## ε-Fe, FM configuration
r²SCAN results
remark: doubtful: it relaxed to a cell whose proportions differ from the given one's by over 8%
volume per atom: 12.2 A^3/atom
experiment: Fe (Im-3m): volume 11.77 Å³/atom (300 K, diffraction)

## Y₄ScP₅ (I4/m, tetragonal)
PET-OMat-S (machine-learned potential) results
lowest optical phonon frequency at Γ (imaginary shown as negative): 123.9 cm⁻¹

## ZrNi2Si2 (I4/mmm), +2.25% shear strain between [100] and [001]
LDA results
near-Fermi-level density of states (DOS, window half-width ≈ 0.2 eV): 0.582 states/eV per atom

## BiSb₃S₂Se₂Te₂ (Pm, monoclinic), -1.2% axial strain in the [100] direction
PET-MAD-S 1.6+D3(BJ) (machine-learned potential) results
E(ε) − E(0): 0.642 meV atom⁻¹
uniaxial stress (tension positive): -0.588 GPa

## In4AlN3P2 (Cm)
r²SCAN+SOC results
near-Fermi-level density of states (DOS, window half-width ≈ 0.2 eV): 0.037 states/eV per atom

## Mn₄Ru₈SbAs₃ (Pm-3m, cubic), -2.25% axial strain in the [001] direction
PBEsol results
magnetic moment: 0.99 μB per atom

## MnCdAl₂ (I4/mmm, tetragonal), same cell size and shape as MnGaAl₂
HSE12s results
near-Fermi-level density of states (DOS, window half-width ≈ 0.2 eV): 0.393 states/eV per atom
near-E_F spin polarization: -24.12 %
largest local magnetic moment (spin contribution): 4.365 μ_B

## NbAg₅ (P4/mmm, tetragonal)
HSE06 results
calculated electronic band gap: 0.00 eV

## Ga₂Te₃, atomically thin sheet
r²SCAN results
electron affinity (EA): 4.36 eV

## Hf₄Ru₃Zn (P4/mmm, tetragonal), P = 2 GPa
r²SCAN results
(V − V_0)/V_0: -1.081 %

## BiMoN3 (Ama2), -1% uniaxial strain along [100]
PBEsol results
electron effective mass m*: 0.42 mₑ

## Mg₃N₂ (P-3m1, trigonal), +3% equibiaxial strain in (11-20), other strain components zero
optB88-vdW results
hole effective mass (harmonic mean over directions): 0.330 mₑ

## CrCo₆Sn (P4/mmm, tetragonal)
BLYP+SOC results
magnetic moment: 0.00 μB per atom

## GeSeTe, sheet
HSE12s results
calculated electronic band gap: 0.00 eV

## CaCr₂S₄ (P2/m, monoclinic), 120° magnetic spiral
PBEsol results
calculated electronic band gap: 0.38 eV

## NiNO₂F₆ (Cmmm, orthorhombic)
HSE06+D3(BJ) results
largest local magnetic moment (spin contribution): 0.354 μ_B